| Formula | Space group | lab value | Method | Remark | Result |
|---|---|---|---|---|---|
| Cs4O12Cl | Im-3 | - | r2SCAN shifted to the HSE06 gap | - | n∞ 1.93; high-frequency dielectric constant ε∞ 3.71; real refractive index (589 nm) 1.43; direct absorption onset at α = 1 μm⁻¹ 1.31 eV; theoretical absorption threshold measured from the band-gap energy 0.00 eV; direct absorption onset at α = 10 μm⁻¹ 1.49 eV |
| C13H13OP | Pc | - | r2SCAN+rVV10 shifted to the HSE06 gap | - | n∞ 1.79; high-frequency dielectric constant ε∞ 3.20; real refractive index (589 nm) 1.83; static electronic birefringence 0.301; birefringence value (Δn) at λ = 589 nm 0.340; V-number 24 |
| CsHS3 | P21 | - | r2SCAN+rVV10 shifted to the HSE06 gap | - | n∞ 1.96; high-frequency dielectric constant ε∞ 3.84; real refractive index (589 nm) 2.04; static electronic birefringence 0.140; birefringence value (Δn) at λ = 589 nm 0.166; V-number 15 |
| Cu4Tm2Rb3Br13 | Pn-3 | - | r2SCAN+rVV10 shifted to the HSE06 gap | 4f levels left out | n∞ 1.88; high-frequency dielectric constant ε∞ 3.53; real refractive index (589 nm) 1.93; V-number 24; direct absorption onset at α = 1 μm⁻¹ 3.79 eV; theoretical absorption threshold measured from the band-gap energy 0.04 eV |
| ZrTlLiF6 | P-31c | - | r2SCAN shifted to the HSE06 gap | - | n∞ 1.55; high-frequency dielectric constant ε∞ 2.42; real refractive index (589 nm) 1.57; static electronic birefringence 0.001; birefringence value (Δn) at λ = 589 nm 0.001; V-number 46 |
| C14H12F2MgO6 | P21/c | - | r2SCAN+rVV10 shifted to the HSE06 gap | - | n∞ 1.70; high-frequency dielectric constant ε∞ 2.90; real refractive index (589 nm) 1.75; static electronic birefringence 0.379; birefringence value (Δn) at λ = 589 nm 0.430; V-number 23 |
| Fe2CoKCl8 | P1 | - | r2SCAN+U+rVV10 shifted to the HSE06 gap | - | n∞ 1.85; high-frequency dielectric constant ε∞ 3.41; real refractive index (589 nm) 1.91; static electronic birefringence 0.037; birefringence value (Δn) at λ = 589 nm 0.025; direct absorption onset at α = 1 μm⁻¹ 1.46 eV |
| CsNpO4 | P4/mmm | - | r2SCAN shifted to the HSE06 gap | - | n∞ 2.12; high-frequency dielectric constant ε∞ 4.50; real refractive index (589 nm) 2.27; static electronic birefringence 0.176; birefringence value (Δn) at λ = 589 nm 0.316; direct absorption onset at α = 1 μm⁻¹ 3.13 eV |
| Bi3Li2KS6 | C2/m | - | r2SCAN shifted to the HSE06 gap + spin-orbit coupling | - | n∞ 2.95; high-frequency dielectric constant ε∞ 8.73; real refractive index (589 nm) 3.60; static electronic birefringence 0.309; birefringence value (Δn) at λ = 589 nm 0.702; direct absorption onset at α = 1 μm⁻¹ 1.72 eV |
| AgPbBiCl6 | P-31c | - | r2SCAN shifted to the HSE06 gap + spin-orbit coupling | - | n∞ 2.14; high-frequency dielectric constant ε∞ 4.57; real refractive index (589 nm) 2.29; static electronic birefringence 0.013; birefringence value (Δn) at λ = 589 nm 0.011; direct absorption onset at α = 1 μm⁻¹ 2.68 eV |
| CaMg5Sb4 | P-3m1 | - | r2SCAN+rVV10 shifted to the HSE06 gap | - | n∞ 3.20; high-frequency dielectric constant ε∞ 10.2; real refractive index (589 nm) 4.01; static electronic birefringence 0.113; birefringence value (Δn) at λ = 589 nm 0.493; direct absorption onset at α = 1 μm⁻¹ 2.06 eV |
| C14H16N2OPd | P-1 | - | r2SCAN+rVV10 shifted to the HSE06 gap | - | n∞ 1.90; high-frequency dielectric constant ε∞ 3.62; real refractive index (589 nm) 2.00; static electronic birefringence 0.427; birefringence value (Δn) at λ = 589 nm 0.498; V-number 11 |
| MgCsAsO4 | R-3 | - | r2SCAN shifted to the HSE06 gap | - | n∞ 1.65; high-frequency dielectric constant ε∞ 2.72; real refractive index (589 nm) 1.67; static electronic birefringence 0.005; birefringence value (Δn) at λ = 589 nm 0.005; V-number 56 |
| YCs3Sb2 | Ibam | - | r2SCAN+rVV10 shifted to the HSE06 gap | - | n∞ 2.44; high-frequency dielectric constant ε∞ 5.96; real refractive index (589 nm) 3.13; static electronic birefringence 0.091; birefringence value (Δn) at λ = 589 nm 0.143; direct absorption onset at α = 1 μm⁻¹ 1.78 eV |
| RbIBrF | R3m | - | r2SCAN+rVV10 shifted to the HSE06 gap | - | n∞ 1.73; high-frequency dielectric constant ε∞ 3.00; real refractive index (589 nm) 1.78; static electronic birefringence 0.493; birefringence value (Δn) at λ = 589 nm 0.562; V-number 20 |
| OsBa3LiO6 | R-3c | - | r2SCAN shifted to the HSE06 gap | - | n∞ 2.10; high-frequency dielectric constant ε∞ 4.43; real refractive index (589 nm) 2.21; static electronic birefringence 0.066; birefringence value (Δn) at λ = 589 nm 0.130; V-number 7.9 |
| Cs2Ca2P6O18·2H2O | P21/c | - | r2SCAN shifted to the HSE06 gap | - | n∞ 1.54; high-frequency dielectric constant ε∞ 2.36; real refractive index (589 nm) 1.55; static electronic birefringence 0.024; birefringence value (Δn) at λ = 589 nm 0.024; V-number 80 |
| bixbyite-type Fe2O3 | - | Fe2O3 (R-3c): electronic permittivity 6.7 (single crystal, along c, infrared reflectivity); Fe2O3 (hematite, R-3c): refractive index 3.22 (at 589 nm) | r2SCAN+U shifted to the HSE06 gap | - | n∞ 2.31; high-frequency dielectric constant ε∞ 5.32; real refractive index (589 nm) 2.45; V-number 11; direct absorption onset at α = 1 μm⁻¹ 3.16 eV; theoretical absorption threshold measured from the band-gap energy 0.07 eV |
| C13H18O6 | C2 | - | r2SCAN+rVV10 shifted to the HSE06 gap | - | n∞ 1.64; high-frequency dielectric constant ε∞ 2.69; real refractive index (589 nm) 1.67; static electronic birefringence 0.112; birefringence value (Δn) at λ = 589 nm 0.132; V-number 35 |
| NaSbS2 | C2/m | - | r2SCAN shifted to the HSE06 gap | - | n∞ 3.76; high-frequency dielectric constant ε∞ 14.1; static electronic birefringence 2.554; birefringence value (Δn) at λ = 589 nm 1.305; direct absorption onset at α = 1 μm⁻¹ 0.87 eV; theoretical absorption threshold measured from the band-gap energy 0.00 eV |
| C18H14F2N2Si | P-1 | - | r2SCAN+rVV10 shifted to the HSE06 gap | - | n∞ 1.87; high-frequency dielectric constant ε∞ 3.49; real refractive index (589 nm) 2.00; static electronic birefringence 0.506; birefringence value (Δn) at λ = 589 nm 0.726; direct absorption onset at α = 1 μm⁻¹ 3.01 eV |
| K2PtP2 | Cmcm | - | r2SCAN+rVV10 shifted to the HSE06 gap | - | n∞ 2.92; high-frequency dielectric constant ε∞ 8.52; real refractive index (589 nm) 3.25; static electronic birefringence 0.889; birefringence value (Δn) at λ = 589 nm 0.892; direct absorption onset at α = 1 μm⁻¹ 1.37 eV |
| C10H7F3N2O2S | P-1 | - | r2SCAN+rVV10 shifted to the HSE06 gap | - | n∞ 1.82; high-frequency dielectric constant ε∞ 3.30; real refractive index (589 nm) 1.89; static electronic birefringence 0.503; birefringence value (Δn) at λ = 589 nm 0.614; V-number 13 |
| CsAgGa2Br8 | P-3 | - | r2SCAN+rVV10 shifted to the HSE06 gap | - | n∞ 1.88; high-frequency dielectric constant ε∞ 3.55; real refractive index (589 nm) 1.93; static electronic birefringence 0.013; birefringence value (Δn) at λ = 589 nm 0.014; V-number 27 |